DFT results

formula & symmetry & functional & volume [Å³ per atom] & measured \\
\hline
β-LZC & - & r²SCAN & 23.8 & - \\
FeCoCsO₄ & I-4 & r²SCAN & 19.7 & - \\
UAg₂Cl₆ & P321 & r2SCAN+rVV10 & 21.9 & - \\
CoMn₃Si & Cmcm & r2SCAN+rVV10 & 12.2 & - \\
Mg2Al & P-62m & r²SCAN & 20.3 & - \\
PdCuRb₂Cl₆ & P2₁ & r2SCAN+rVV10 & 26.1 & - \\
Rh₂MnLu & Fm-3m & r²SCAN & 16.2 & - \\
NaC₈ & P6/mmm & r2SCAN+rVV10 & 10.5 & - \\
ZrO₄H₄ & Cmmm & r2SCAN+D4 & 7.9 & - \\
Mn5CoGa2 & Pmn21 & r²SCAN & 13.8 & - \\
LiNi3B2 & P6222 & GGA-PBE & 9.7 & - \\
HgAu₃Pd₃Ho & R-3m & vdW-DF3-opt2 & 17.5 & - \\
ScNaBr₄ & C2/c & r²SCAN & 32.4 & - \\
KI (potassium iodide) & P6₃/mmc & r2SCAN+rVV10 & 53.9 & KI (Fm-3m): volume 44.09 Å³/atom (diffraction) \\
MgMoO₆Se & P2₁3 & HSE & 15.5 & - \\
Pb₂Na₂CsCl₇ & I4/mmm & GGA-PBEsol & 30.2 & - \\
Fe₂O₅As & Pnnm & r2SCAN+U & 13.4 & - \\
ZnKSb & P-6m2 & HSE & 32.1 & ZnKSb (P63/mmc): volume 31.24 Å³/atom (diffraction) \\
MoRb₂F₆ & I4/m & r2SCAN+U & 18.7 & - \\
SnAlSc₄ & P-6m2 & GGA-PBE & 22.1 & - \\
Ba2CeMoO6 & P4/mnc & r2SCAN+U & 15.5 & - \\
CeSi5 & Immm & GGA-PBE & 17.6 & - \\
HB3O5 & P21 & r²SCAN & 6.9 & - \\
TeOF₂ & P2₁ & r2SCAN+rVV10 & 15.3 & volume 15.07 Å³/atom (diffraction) \\
CsPS₃ & Cc & r2SCAN+rVV10 & 28.3 & - \\
MoCa₃P₃ & R-3 & r²SCAN & 25.5 & - \\
NiGaO₅As & C2/c & r²SCAN & 11.4 & - \\
MnFeO₄H₂ & Fdd2 & r2SCAN+U & 8.3 & - \\
Li₂Si₃O₇ (lithium trisilicate) & C2 & r²SCAN & 12.6 & Li2Si3O7 (Pbcm): volume 11.95 Å³/atom (298 K, diffraction) \\
PdAgKBr₆ & P2₁ & r2SCAN+rVV10 & 27.8 & - \\
Cs₂TeF₆ & P31c & HSE & 22.4 & - \\
MoGaO₃ & R-3 & HSE & 10.5 & - \\